PW91 predicts that a two-dimensional structure of FeI₂ (+2.4% biaxial strain in its plane) has a work function φ of 5.13 eV.
PET-OMat-S (machine-learned potential) predicts that In5PAs2Sb2 (space group R3m) has an incompressibility of 43 GPa.
HSE06 gives ordered Ba₀.₅Sr₀.₅WO₄ (space group I4̄) (+2.25% biaxial strain in the (001) plane, other dimensions held) a calculated minimum direct band gap of 5.924 eV.
PBE predicts that TiPtS₄ (space group P2/m) (on the lattice of HfPtS4) has a calculated energy gap of 0.30 eV.
PBE gives Pb2HgTe3 (space group Imm2) (on the lattice of Cd2HgTe3) a mean density of states in a window of roughly ±0.2 eV centred on EF of 0.392 states/eV per atom.
MACE-MPA-0 (machine-learned potential) predicts that In₆N₃P₂As (space group P3m1) has a volume of 21.2 A^3/atom.
r2SCAN predicts that KMnAs (space group P4/nmm) has a largest local spin magnetic moment μ_spin of 3.946 μB. As measured, KMnAs (P4/nmm) has an ordered moment of 4.03 μB (for Mn, at 14 K, by neutron diffraction).
r2SCAN predicts that Ba₂FeNbO₆ (space group P4/mmm) has a magnetic moment of 0.47 μB per atom.
rSCAN gives FeSb (space group Cmcm) (+0.5% biaxial strain in the (001) plane) a mean density of states in a window of roughly ±0.4 eV centred on EF of 0.722 states/eV per atom and a largest local spin magnetic moment μ_spin of 2.161 μB.
PBE predicts that Hf₂Ir₃Pt₃B₂ (space group P4mm) has a heat of formation of -0.61 eV/atom.
r2SCAN predicts that TiTa₂NbC₄ (space group C2/m) (+2% uniaxial strain along [100], other dimensions held) has an average nearest-neighbor distance ⟨dNN⟩ of 2.211 Å, a d_min(C–first shell) of 2.199 Å and a longest C–X distance (X = first-shell neighbor) of 2.256 Å.
MACE-MPA-0 (machine-learned potential) predicts that Ba₃Ti₂SnO₉ (space group Cmmm) (-2% biaxial strain in the (001) plane) has a volume of 13.2 A^3/atom.
PBE gives LiFePO4 (space group I-4) a heat of formation of -1.93 eV/atom. In the lab, LiFePO4 (triphylite, Pnma) shows a formation enthalpy of -1616 kJ/mol (298 K).
CHGNet 0.3.0 (machine-learned potential) predicts that KScSn₂O₆ (space group P4/mmm) has a volume of 13.2 A^3/atom.
CHGNet 0.3.0 (machine-learned potential) gives B2 NiZn a volume of 12.1 A^3/atom. Experimentally, NiZn (Pm-3m) has a volume of 12.30 Å³/atom (diffraction).
rSCAN predicts that Ge₂N₂O (space group Cmc2₁) (-2% biaxial strain in the (010) plane) has a calculated minimum direct band gap of 3.386 eV.
HSE06 gives YGaAl₂N₄ (space group P4̄2m) (on the lattice of InGaAl2N4) a calculated energy gap of 3.30 eV.
LDA gives ordered Sn₀.₅Ge₀.₅O (space group P4/nmm) (+1.6% biaxial strain in the (001) plane) an electron effective mass m* of 0.24 m0.
PBE predicts that zinc-blende CdS (+1.5% biaxial strain in the (111) plane) has a lattice parameter along the a axis of 5.971 Å, a mass density of 4.509 g cm⁻³, an average nearest-neighbor distance ⟨dNN⟩ of 2.576 Å, a d_min(S–first shell) of 2.576 Å, a longest S–X distance (X = first-shell neighbor) of 2.589 Å and a lattice strain Δd/d0 of the (111) planes of -1.240 %. As measured, unstrained CdS (cubic, F-43m) has a = 5.832 Å (300 K). As measured, unstrained CdS (sphalerite, F-43m) has a density of 4.826 g/cm³.
r2SCAN gives AgInTe₂ (space group R3m) a mean density of states in a window of roughly ±0.2 eV centred on EF of 0.408 states/eV per atom and an average Fermi velocity of 6.449 10⁵ m/s.
optB88-vdW predicts that ZnSn₃O₄ (space group P4mm) has a calculated minimum direct band gap of 1.675 eV.
r2SCAN predicts that CoPd (space group C2/m) has a mean density of states in a window of roughly ±0.2 eV centred on EF of 0.886 states/eV per atom, an average Fermi velocity of 3.347 10⁵ m/s, a spin polarization around the Fermi energy of -72.58 % and a largest local spin magnetic moment μ_spin of 2.149 μB. Experiment gives Co0.5Pd0.5 (alloy, Fm-3m) an ordered moment of 1.97 μB (for Co, magnetic diffuse neutron scattering).
SevenNet-l3i5 (machine-learned potential) gives ZnGeN₂ (space group P3m1) (on the lattice of ZnSiN2) a lowest optical-branch frequency at the BZ center (negative for an imaginary mode) of 103.3 cm⁻¹.
PBE predicts that GaAlWO₆ (space group P4̄2₁m) (+0.5% biaxial strain in the (001) plane) has a lattice strain Δd/d0 of the (001) planes of -0.295 %.
PBE predicts that MgSiN₂ (space group P3m1) has a volume of 11.1 A^3/atom.
LDA predicts that LaMnRuSi₂ (space group I4̄m2) (+3% uniaxial strain along [100]) has a mean density of states in a window of roughly ±0.2 eV centred on EF of 0.761 states/eV per atom, a spin polarization around the Fermi energy of -31.37 % and a largest local spin magnetic moment μ_spin of 2.190 μB.
r²SCAN+rVV10 predicts that ordered NbMoSe₂.₅Te₁.₅ (space group Pm) has a volume of 23.5 A^3/atom.
LDA predicts that LiAgO (space group F4̄3m) (remark: doubtful: it includes the strain energy of another functional's geometry) has a heat of formation of -0.84 eV/atom.
PBEsol gives yuanjiangite (AuSn) (at 2 GPa) a lattice parameter along the a axis of 4.302 Å, a cell parameter along the c axis of 5.510 Å, a mass density of 11.87 g cm⁻³, an average nearest-neighbor distance ⟨dNN⟩ of 2.798 Å, a d_min(Au–first shell) of 2.755 Å and a longest Au–X distance (X = first-shell neighbor) of 2.840 Å. In experiments on AuSn (NiAs type, P63/mmc) at ambient pressure, a = 4.322, c = 5.523 Å (298 K) and the density is 11.6 g/cm³.
PBEsol+D3 gives Mg₂TlGa (space group F4̄3m) (remark: doubtful: it includes the strain energy of another functional's geometry) a heat of formation of -0.03 eV/atom.
PBE gives VNbS₄ (space group Cmmm) a volume of 19.1 A^3/atom.
LAK predicts that SnCSi6 (space group P-42m) (-1% biaxial strain in the (001) plane) has a calculated energy gap of 0.15 eV.